Computed values

MnIrPtGa (I$\bar{4}$m2) by DFT-r2SCAN => bulk resistivity times mean free path along the axis where the product is largest 31.1 ×10⁻¹⁶ Ω m²
Cs$_2$MnGeCl$_6$ (Fm$\bar{3}$m) by r2SCAN + spin-orbit coupling => magnetocrystalline anisotropy energy per unit volume -0.015 MJ/m³, magnetocrystalline anisotropy energy -0.025 meV per magnetic atom
MnC4N6 (Pnnm) by DFT-r2SCAN => formation energy per atom 0.2 eV atom⁻¹
K$_2$NaMoO$_4$ (I$\bar{4}$) by r2SCAN+U => calculated band gap 1.9 eV
Pd$_5$ZnSi (P4/mmm) by DFT-r2SCAN => volume-specific absorption cross-section σ$_{abs}$/V of a small sphere in H₂O (400–700 nm) 16 μm²/μm³, volume-specific absorption cross-section σ$_{abs}$/V of a small sphere in H₂O (700–1350 nm) 6.0 μm²/μm³
TiV15O24 (P1) by r2SCAN+U => m$_h$* along a 1.0 m_e, m$_h$ at 6° to [001] 41 m_e
YIrO$_4$ (P2$_1$/c) by DFT-r2SCAN => volume per atom 12 Å3/atom
Nb$_3$Ru$_3$Pd$_2$ (Pmmm) by DFT-r2SCAN => elastic constant C$_{44}$ 138 GPa, elastic constant C$_{55}$ 110 GPa, elastic constant C$_{66}$ 130 GPa
K$_2$MgRuH$_6$ (P$\bar{3}$m1) by DFT-r2SCAN => formation energy per atom -0.4 eV atom⁻¹
C$_{12}$H$_{18}$Cl$_2$N$_2$O$_2$ (P$\bar{1}$) by r2SCAN+rVV10 => magnitude of the N quadrupole coupling constant 1.07 MHz, position of the highest-frequency peak in the nitrogen NQR spectrum 0.860 MHz, V$_{zz}$(Cl) 2.17 ×10²¹ V/m², Cl quadrupolar asymmetry parameter η$_Q$ 0.58, magnitude of the Cl quadrupole coupling constant 4.28 MHz, position of the highest-frequency peak in the chlorine NQR spectrum 2.26 MHz
HfTa$_{14}$Nb (Cmmm) by DFT-r2SCAN => interband contribution to ε$_2$ at 3 eV 14, interband contribution to ε$_2$ at 5 eV 15
W$_3$Se$_4$S$_2$ (P$\bar{6}$m2) by r2SCAN+rVV10 => V$_{zz}$(S) -5.44 ×10²¹ V/m², S quadrupolar asymmetry parameter η$_Q$ 0.00, magnitude of the S quadrupole coupling constant 9.13 MHz, position of the highest-frequency peak in the sulfur NQR spectrum 4.57 MHz
Li$_2$TaVSe$_4$ (P$\bar{6}$m2) by DFT-r2SCAN => magnetic moment 0.0 μB/atom
NaAcSe$_2$ (R$\bar{3}$m) by r2SCAN+rVV10 => ΔE$_{hull}$ 0.0 meV per atom, atomization energy per atom 4.59 eV atom⁻¹, density 5.65 g cm⁻³, SOC-corrected formation energy -1.998 eV atom⁻¹
Mg(ClO4)2·4H2O (C2/m) by r2SCAN+rVV10 => volume per atom 10 Å3/atom [lab value: volume = 10.97 Å³/atom (348 K, diffraction)]
K4InI5 (I4/mmm) by r2SCAN+rVV10 => valence-band hole effective mass within the ab plane 0.28 m_e
PdAu (C2/m) by DFT-r2SCAN => palladium 4d density of states at the Fermi energy per eV per palladium atom 0.76, gold 5d density of states at the Fermi energy per eV per gold atom 0.14
ordered Ta$_{0.75}$Nb$_{0.25}$C (Cmmm) by DFT-r2SCAN => mean Ta Bader volume 10.7 Å^3, mean Nb Bader volume 10.8 Å^3, mean C Bader volume 11.6 Å^3
BaPdIrO$_6$ (P312) by DFT-r2SCAN => magnetic moment 0.0 μB/atom
Y$_2$Pd$_3$PtIn$_2$ (P3m1) by DFT-r2SCAN => interband contribution to ε$_2$ at 3 eV 8.9, interband contribution to ε$_2$ at 5 eV 7.9
Sr$_3$Pt$_3$Ga$_8$ (C2/m) by DFT-r2SCAN => volume-specific absorption cross-section σ$_{abs}$/V of a small sphere in H₂O (400–700 nm) 17 μm²/μm³, volume-specific absorption cross-section σ$_{abs}$/V of a small sphere in H₂O (700–1350 nm) 4.4 μm²/μm³
Ag$_3$GeP$_7$ (P2$_1$/m) by DFT-r2SCAN => minimum P–P interatomic distance 2.18 Å, minimum Ge–P interatomic distance 2.44 Å, minimum Ag–P interatomic distance 2.49 Å
La$_2$FeGe$_4$ (Amm2) by DFT-r2SCAN => modulus of rigidity (G) 44.0 GPa, tensile modulus 110 GPa, ν 0.25, density 6.62 g cm⁻³, bulk modulus 74.3 GPa, Ranganathan–Ostoja-Starzewski anisotropy index 0.43
SrAgIn2 (Cmcm) by DFT-r2SCAN => D(E$_F$) 0.32 per eV per atom